ordered Si0.5Ge0.5 in P-3m1, #164, +3.6% [0001] uniaxial strain | r2SCAN meta-GGA | volume: 21.9 Å³/atom
ordered Ga0.5Al0.5N in P-4m2, #115 | DFT (PBEsol) | volume: 10.9 Å³/atom
KH in Fm-3m | HSE06 hybrid DFT | theoretical smallest direct gap: 4.539 eV
Zr2Ga in I4/mcm, on the lattice of Zr2Ni | DFT (PBEsol) | mean distance to the nearest neighbour: 2.694 Å | mean distance from the Ga site to its 10 nearest neighbours: 2.721 Å
zinc silicon nitride in R-3m, #166, (11-20) in-plane biaxial strain of -2% | DFT (PBEsol) | bulk modulus: 289 GPa
Li1 N2 P1 in I-42d, #122, at a pressure of 5 GPa | PBEsol+D3 | hole mass (harmonic mean over directions): 1.201 m_e
α-tin, -0.8% [110] uniaxial strain | DFT (PBEsol) | longitudinal speed of sound in a polycrystal: 3.563 km/s | transverse speed of sound in a polycrystal: 1.962 km/s | elastic Debye temperature: 199.6 K [experiment: unstrained Sn (I41/amd): longitudinal speed of sound 3220 m/s (from measured elastic properties), transverse speed of sound 1594 m/s (293 K); unstrained Sn (gray, Fd-3m): Debye temperature 210 K]
Ca1 Ga1 N1 in P4/nmm, #129 | r2SCAN meta-GGA | volume: 15.9 Å³/atom [experiment: volume 16.05 Å³/atom (diffraction)]